Calculated properties

[r²SCAN] Fe7Ni (Cmmm): magnetic moment per atom = 2.34 μB per atom
[LDA] L10 NiPt, -1.2% biaxial strain in the (100) plane: magnetic moment per atom = 0.00 μB per atom; vs experiment: unstrained NiPt (disordered, Fm-3m): saturation moment per atom = 0.25 μB (disordered, vibrating sample magnetometer)
[PBEsol] Fe2CoPt (I4/mmm): magnetic moment per atom = 1.78 μB per atom
[AM05] SrMnZnSb (P4/nmm) (remark: not the ground state): magnetic moment per atom = 0.52 μB per atom
[PBEsol+SOC] L12 Fe3Pt (Pm-3m), spins parallel: magnetic moment per atom = 2.01 μB per atom; vs experiment: Fe3Pt (Cu3Au (L1_2) type, ordered, Pm-3m): saturation moment per atom = 2.2 μB (extrapolated to 0 K, magnetization)
[PBEsol] MnAgIn2Te4 (I-42m), +3% biaxial strain in the (001) plane: magnetic moment per atom = 0.52 μB per atom
[rSCAN] VCu8 (I4/mmm): magnetic moment per atom = 0.31 μB per atom
[r2SCAN+D3(BJ)] nickel gallium sulfide (C2/m), -1.5% biaxial strain in the (001) plane: magnetic moment per atom = 0.00 μB per atom
[HSE06] Ta2Re2S3Te5 (P3m1) (remark: doubtful): magnetic moment per atom = 0.24 μB per atom
[r²SCAN] MnB (Cmcm), +0.8% biaxial strain in the (010) plane: magnetic moment per atom = 1.01 μB per atom; vs experiment: unstrained MnB (Cmcm): saturation moment per atom = 0.77 μB (10 K, vibrating-sample magnetometry)
[PBEsol] TiNbMo2O6 (R3), on the lattice of TiVMo2O6: magnetic moment per atom = 0.04 μB per atom
[TM] ScMnPt2 (P4/mmm), -3.6% biaxial strain in the (001) plane: magnetic moment per atom = 0.94 μB per atom
[TM] FeIr3 (Pm-3m), on the lattice of UIr3: magnetic moment per atom = 0.93 μB per atom
[HSEsol] C10H8Cl2CuI2N2 (P-1), +1.5% uniaxial strain along [100], other dimensions held: magnetic moment per atom = 0.04 μB per atom
[rSCAN] Cr4WC4N (R-3m): magnetic moment per atom = 0.90 μB per atom
[PBEsol] Fe2Pd3Ni3 (Pm), -0.75% biaxial strain in the (001) plane: magnetic moment per atom = 1.04 μB per atom